Computed values

Ba₂FeTaO₆ (barium iron tantalate) in Fm3̄m | HSE | calculated minimum direct energy gap 3.46 eV | calculated band gap with SOC 3.37 eV
Li₇US₆ in R3 | HSE | calculated minimum direct energy gap 3.00 eV
CsNa₂As in Pmmn | HSE | calculated minimum direct energy gap 0.84 eV | calculated band gap with SOC 0.75 eV
KZr₂(AsO₄)₃ in R3̄c | HSE | calculated minimum direct energy gap 6.28 eV | calculated band gap with SOC 6.28 eV
SrAg₂SnSe₄ in I222 | HSE | calculated minimum direct energy gap 1.02 eV | calculated band gap with SOC 0.61 eV | calculated direct band gap with SOC 1.02 eV
AgCuCl6 in P-1 | HSE | calculated minimum direct energy gap 1.67 eV
LiBaDyTe₃ in Cmcm | r2SCAN+rVV10 (remark: 4f levels left out) | calculated minimum direct energy gap 1.40 eV | calculated band gap with SOC 0.93 eV | calculated direct band gap with SOC 1.26 eV
Ca₄BiSbS in Cmcm | HSE | calculated minimum direct energy gap 1.50 eV | calculated band gap with SOC 1.04 eV | calculated direct band gap with SOC 1.17 eV
K2NaLiS2 in Ibam | HSE | calculated minimum direct energy gap 3.84 eV | calculated band gap with SOC 3.79 eV
C14H12CuN6O2S2 in P-1 | HSE | calculated minimum direct energy gap 2.96 eV
CdV2O6 in Pbcn | HSE | calculated minimum direct energy gap 3.73 eV | calculated band gap with SOC 3.70 eV
Sr(BrO₃)₂·H₂O in C2/c | HSE | calculated minimum direct energy gap 6.00 eV | calculated band gap with SOC 5.92 eV
C₈H₂₄Ge₄MnN₂S₁₀ in I4̄ | HSE | calculated minimum direct energy gap 3.46 eV
Cs₂Rh₂NpS₆ in C2/m | HSE | calculated minimum direct energy gap 2.28 eV
CuScSnTeSe₂ in Cmcm | HSE | calculated minimum direct energy gap 1.07 eV | calculated band gap with SOC 0.31 eV | calculated direct band gap with SOC 1.00 eV
GdDyZn2As2O2 in P4mm | HSE (remark: 4f levels left out) | calculated minimum direct energy gap 1.75 eV
BaTaO2N in P4mm | HSE | calculated minimum direct energy gap 2.77 eV | calculated band gap with SOC 2.58 eV | calculated direct band gap with SOC 2.74 eV [experimental value: BaTaO2N (Pm-3m): band gap = 1.88 eV (powder, UV-vis diffuse reflectance)]
K₄RaH₆ in Cmcm | HSE | calculated minimum direct energy gap 3.88 eV | calculated band gap with SOC 3.81 eV | calculated direct band gap with SOC 3.81 eV
TlMnFeCl₆ in P312 | HSE | calculated minimum direct energy gap 2.05 eV | calculated band gap with SOC 1.95 eV
NaBaAs in P-62m | HSE | calculated minimum direct energy gap 1.39 eV | calculated band gap with SOC 1.37 eV
Rb2GeOSe2 in C2/m | HSE | calculated minimum direct energy gap 3.43 eV | calculated band gap with SOC 3.28 eV
K₂TlMoCl₈ in P2/m | HSE | calculated minimum direct energy gap 1.75 eV
RaAmO₃ in R3̄c | HSE | calculated minimum direct energy gap 2.74 eV
Li₂MgSiO₄ (lithium magnesium orthosilicate) in P2₁/c | HSE | calculated minimum direct energy gap 6.67 eV | calculated band gap with SOC 6.67 eV